DFT results

Crystal; Symmetry; Case; Functional; Remark; Result; lab value
Hf-Pd-Al compound Hf₃Pd₂Al₇; C2/m; -; DFT-PBEsol; doubtful: it relaxed to a cell whose proportions differ from the given one's by over 8%; density of states within about 0.4 eV of the Fermi energy 0.301 states/eV per atom; -
Magnéli phase Ti₅O₉; -; Mg-for-Ti substitution (Mg(Ti)) (site 1 of 6), 1 in 10; r²SCAN+rVV10; -; "density of states within about 0.4 eV of the Fermi energy 0.362 states/eV per atom; spin polarisation near the Fermi level 45.38 %; total spin magnetic moment of the cell 1.998 Bohr magnetons; largest single-site spin moment (m_max) 0.347 Bohr magnetons"; -
Yb5Cu2Cd; I4/mcm; neutral Cd-on-Yb antisite (14-fold site), 32-atom cell; DFT-PBEsol; doubtful: the average over energy may be far from the value at the Fermi level itself, and can even change the other way; density of states within about 0.4 eV of the Fermi energy 5.614 states/eV per atom; -
Ti-Pd-Al compound Ti₃Pd₄Al; Pmma; neutral missing Ti atom (v(Ti)) (site 3 of 3), 32-atom cell; DFT-r2SCAN; -; "density of states within about 0.4 eV of the Fermi energy 0.748 states/eV per atom; spin polarisation near the Fermi level 26.44 %; total spin magnetic moment of the cell 8.858 Bohr magnetons; largest single-site spin moment (m_max) 0.822 Bohr magnetons"; -
indium bismuth sulfide In₃Bi₃S₈; R3̄m; -; v2-sregTM; -; density of states within about 0.4 eV of the Fermi energy 0.238 states/eV per atom; -
Nb-Ni compound NbNi₅; F4̄3m; vanadium-for-Nb substitution, 1 in 4; DFT-r2SCAN; -; density of states within about 0.4 eV of the Fermi energy 0.920 states/eV per atom; -
calcium tantalum niobium nitride Ca₃TaNb₃N₈; R3̄m; neutral missing Ca atom (v(Ca)), 30-atom cell; DFT-PBEsol; -; density of states within about 0.4 eV of the Fermi energy 0.206 states/eV per atom; -
Mn₅B₂Ge; Fmmm; -; vdW-DF-cx; -; "density of states within about 0.4 eV of the Fermi energy 0.884 states/eV per atom; spin polarisation near the Fermi level 17.44 %; largest single-site spin moment (m_max) 1.532 Bohr magnetons"; -
Fe-Ir-Zn compound FeIr₂Zn; P4/mmm; Mn-for-Ir substitution (Mn(Ir)), 1 in 16; DFT-PBEsol; -; "density of states within about 0.4 eV of the Fermi energy 0.905 states/eV per atom; spin polarisation near the Fermi level -0.44 %; largest single-site spin moment (m_max) 3.028 Bohr magnetons"; -
Mg-La-Sc-Pd compound MgLaSc₂Pd₄; R3̄m; Hf-for-Sc substitution (Hf(Sc)), 1 in 8; DFT-HSE06; -; density of states within about 0.4 eV of the Fermi energy 0.541 states/eV per atom; -
calcium gallium tin germanide Ca₄Ga₈Sn₃Ge; I4/mmm; -; AM05; -; density of states within about 0.4 eV of the Fermi energy 0.457 states/eV per atom; -
calcium copper oxide Ca₃Cu₂O₅; Immm; F-for-O substitution (F(O)) (site 3 of 3), 20% F; DFT-r2SCAN; -; density of states within about 0.4 eV of the Fermi energy 0.167 states/eV per atom; -
Ti-Au-Ag compound Ti₄AuAg; P4/mmm; neutral missing Au atom (v(Au)), 24-atom cell; DFT-PBEsol; -; density of states within about 0.4 eV of the Fermi energy 0.859 states/eV per atom; -
tetragonal Fe₂B; I4/mcm; -; DFT-PBEsol; -; "density of states within about 0.4 eV of the Fermi energy 0.873 states/eV per atom; spin polarisation near the Fermi level -4.70 %; largest single-site spin moment (m_max) 1.697 Bohr magnetons"; ordered moment = 1.9 μB (tetragonal CuAl2-type, for Fe)
Hf-Zr-Sn compound HfZrSn; P31m; Na-for-Hf substitution (Na(Hf)), 1 in 9; DFT-PBEsol; -; density of states within about 0.4 eV of the Fermi energy 0.689 states/eV per atom; -
Ti-Ni-Pd-Al compound Ti₅Ni₃Pd₃Al; Imm2; -; DFT-r2SCAN; -; "density of states within about 0.4 eV of the Fermi energy 1.038 states/eV per atom; ΔE_mix vs. Immm Ti₅Ni₆Al and Immm Ti₅Pd₆Al 36.31 meV per atom"; -